Calculated properties

HfMoSi4 (space group Cmme) | r2SCAN | formation enthalpy: -0.33 eV/atom
ordered AlP0.5As0.5 (space group #156) | LDA (remark: without LO-TO splitting) | ω_max(Γ): 457 cm-1
ordered Sn0.5Ge0.25Si0.25 (space group #160), (0001) biaxial strain, ε∥ = +3.6%, ε⊥ = 0 | GFN1-xTB (tight binding) | E_strained − E_unstrained: 31.19 meV per atom | average in-plane stress (σxx + σyy)/2 (tensile > 0): 4.569 GPa
Pb2HfTiO6 (space group #87), under uniaxial strain of +1.5% in the [100] direction | PBE | E_strained − E_unstrained: 1.667 meV per atom | applied uniaxial stress (σ > 0 for tension): 2.862 GPa
Cd5HgSe2Te4 (space group P3m1) | PBEsol | calculated VBM–CBM gap: 0.00 eV
ZrWGe (space group #156) | PBE | ΘD (elastic): 232.1 K
ThCr2Si2-type Co2TlS2 (space group #139) | PBE | product of resistivity and electron mean free path, averaged over directions: 15.56 10⁻¹⁶ Ω m² | ρλ figure of merit for basal-plane transport: 11.45 10⁻¹⁶ Ω m² | ρ0λ along c: 55.33 10⁻¹⁶ Ω m²
wurtzite indium mononitride | PBE | Hill shear modulus: 53.24 GPa | E_VRH: 139.3 GPa | second-order elastic constant C11: 199.8 GPa | second-order elastic constant C12: 92.39 GPa | second-order elastic constant C13: 75.66 GPa | second-order elastic constant C33: 205.6 GPa [experiment: C12 104 GPa (298 K); InN (P63mc): C11 225 GPa (film, grazing-incidence inelastic x-ray scattering), C13 108 GPa (film, grazing-incidence inelastic x-ray scattering), C33 265 GPa (film, grazing-incidence inelastic x-ray scattering)]
NbWS4, two-dimensional crystal | r2SCAN | calculated VBM–CBM gap: 0.00 eV
CdI2-type rhodium ditelluride, (0001)-plane biaxial strain: -1.2% | PBE+rVV10L | volume per atom: 23.9 A^3/atom [experiment: unstrained RhTe2 (Pa-3): volume 22.27 Å³/atom (diffraction)]
RuNiCoAl2 (space group I4mm) | MACE-MPA-0 (machine-learned potential) | second-order elastic constant C44: 116.5 GPa | ν_VRH: 0.379
titanium monoaluminide (space group #187), (11-20)-plane biaxial strain: +0.8% | PET-OMat-S (machine-learned potential) | lowest optical phonon frequency at Γ (imaginary shown as negative): 144.0 cm-1